DFT results

Within DFT (r2SCAN), Zn3HfCd2 (space group P4/mmm, No. 123) (remark: without LO-TO splitting) is found to have a top zone-centre optical mode of 172 cm^-1.
Sn2Ge2SSe3 (space group R3m, No. 160) (uniaxial strain ε = +1.5% along [11-20]) was studied in MACE-MPA-0 (machine-learned potential) (remark: doubtful: it relaxed to a cell whose proportions differ from the given one's by over 8%; without LO-TO splitting), where its top zone-centre optical mode equals 213 cm^-1.
Ga4NP3 (space group R3m, No. 160) was studied in DFT (r2SCAN) (remark: without LO-TO splitting), where its top zone-centre optical mode equals 592 cm^-1.
Within PET-OMAD-S (machine-learned potential), Hf2Ti2O (space group P4/mmm) (+2% uniaxial strain along [110]) (remark: without LO-TO splitting) is found to have a top zone-centre optical mode of 477 cm^-1.
Ga2NbTa2 (space group P4/mbm, No. 127) was studied in hybrid DFT (HSE06) (remark: without LO-TO splitting), where its top zone-centre optical mode equals 309 cm^-1.
Within PET-OMAD-S (machine-learned potential), CsKLi2Te2 (space group P-3m1) (remark: without LO-TO splitting) is found to have a top zone-centre optical mode of 267 cm^-1.
Within DFT (r2SCAN), CuBiW2O8 (space group P1) (+1% biaxial strain in the (001) plane, other dimensions held) (remark: without LO-TO splitting) is found to have a top zone-centre optical mode of 887 cm^-1.
Within PET-OMAD-S (machine-learned potential), K3As (space group P6_3/mmc, No. 194) (remark: without LO-TO splitting) is found to have a top zone-centre optical mode of 137 cm^-1.
Within vdW-DF3-opt2, Li2AuBr (space group Fm-3m) (remark: without LO-TO splitting) is found to have a top zone-centre optical mode of 218 cm^-1.
Ga4InAgS4Se4 (space group P-42m, No. 111) (+2.25% shear, axes [110] and [001]) was studied in DFT (r2SCAN) (remark: without LO-TO splitting), where its top zone-centre optical mode equals 349 cm^-1.
Within DFT (PBEsol), Al4CaAs4Se (space group R3m, No. 160) (remark: without LO-TO splitting) is found to have a top zone-centre optical mode of 373 cm^-1.
Within DFT (PBEsol), B19 PdTi (space group Pmma, No. 51) (+1.12% shear, axes [001] and [100]) (remark: without LO-TO splitting) is found to have a top zone-centre optical mode of 248 cm^-1.
InGa3N2As2 (space group P3m1) was studied in PET-MAD-S 1.6 (machine-learned potential) (remark: without LO-TO splitting), where its top zone-centre optical mode equals 628 cm^-1.
AuPd7 (space group Fm-3m, No. 225) was studied in DFT (r2SCAN) (remark: without LO-TO splitting), where its top zone-centre optical mode equals 216 cm^-1.
VTi2Si2Ge (space group Cmmm, No. 65) was studied in hybrid DFT (HSE06) (remark: without LO-TO splitting), where its top zone-centre optical mode equals 401 cm^-1.
HgPb2Se2Te (space group P-3m1, No. 164) was studied in PET-MAD-S 1.6 (machine-learned potential) (remark: without LO-TO splitting), where its top zone-centre optical mode equals 138 cm^-1.
Al2Co7 (space group P-3m1, No. 164) was studied in EAM (force field) (remark: without LO-TO splitting), where its top zone-centre optical mode equals 338 cm^-1.
CaCu3B (space group P4mm) (on the lattice of CaPd3B) was studied in DFT (r2SCAN) (remark: without LO-TO splitting), where its top zone-centre optical mode equals 444 cm^-1.
CaCsSbBr6 (space group P312, No. 149) was studied in DFT (PBEsol) (remark: without LO-TO splitting), where its top zone-centre optical mode equals 215 cm^-1.
C11b AlCr2 was studied in HSE12 (remark: without LO-TO splitting), where its top zone-centre optical mode equals 452 cm^-1.
Sc2GeO5 (space group Cmc2_1, No. 36) was studied in MACE-MPA-0 (machine-learned potential) (remark: without LO-TO splitting), where its top zone-centre optical mode equals 814 cm^-1.
AlCuPt2 (space group Pmmm, No. 47) was studied in hybrid DFT (HSE06) (remark: without LO-TO splitting), where its top zone-centre optical mode equals 300 cm^-1.
As measured, BiSBr (Pnma) has a highest zone-centre phonon of 287 cm⁻¹ (at room temperature, by Raman spectroscopy, on crystals). Within rev-vdW-DF2, BiSBr (space group P3m1, No. 156) (remark: without LO-TO splitting) is found to have a top zone-centre optical mode of 250 cm^-1.
Within PET-MAD-S 1.6 (machine-learned potential), ZnPd2MgSr (space group I-4m2, No. 119) (remark: without LO-TO splitting) is found to have a top zone-centre optical mode of 266 cm^-1.
PdRhWV (space group Pmmm, No. 47) was studied in MACE-MPA-0 (machine-learned potential) (remark: without LO-TO splitting), where its top zone-centre optical mode equals 213 cm^-1.
AgSbO3 (space group C2/m, No. 12) was studied in DFT (r2SCAN) (remark: without LO-TO splitting), where its top zone-centre optical mode equals 658 cm^-1.
Within DFT (PBEsol), GaZr2C (space group R3m, No. 160) (remark: without LO-TO splitting) is found to have a top zone-centre optical mode of 587 cm^-1.
ZrPt2O6 (space group P-31m) was studied in PET-OMat-S (machine-learned potential) (remark: without LO-TO splitting), where its top zone-centre optical mode equals 702 cm^-1.
Within r²SCAN+D3(BJ)-ATM, Al4CO4 (space group Cmc21) (+2% uniaxial strain along [010]) (remark: without LO-TO splitting) is found to have a top zone-centre optical mode of 917 cm^-1.
Experiment gives Ni2SiO4 (Fd-3m) a highest zone-centre phonon of 849 cm⁻¹ (spinel, Raman). Within Hartree-Fock, γ-Ni2SiO4 (remark: without LO-TO splitting) is found to have a top zone-centre optical mode of 907 cm^-1.
GaAl2N2As (space group P21) was studied in DFT (PBEsol) (remark: without LO-TO splitting), where its top zone-centre optical mode equals 661 cm^-1.
Within DFT (PBEsol), CuPN2 (space group I-42d) (+0.75% uniaxial strain along [110]) (remark: without LO-TO splitting) is found to have a top zone-centre optical mode of 979 cm^-1.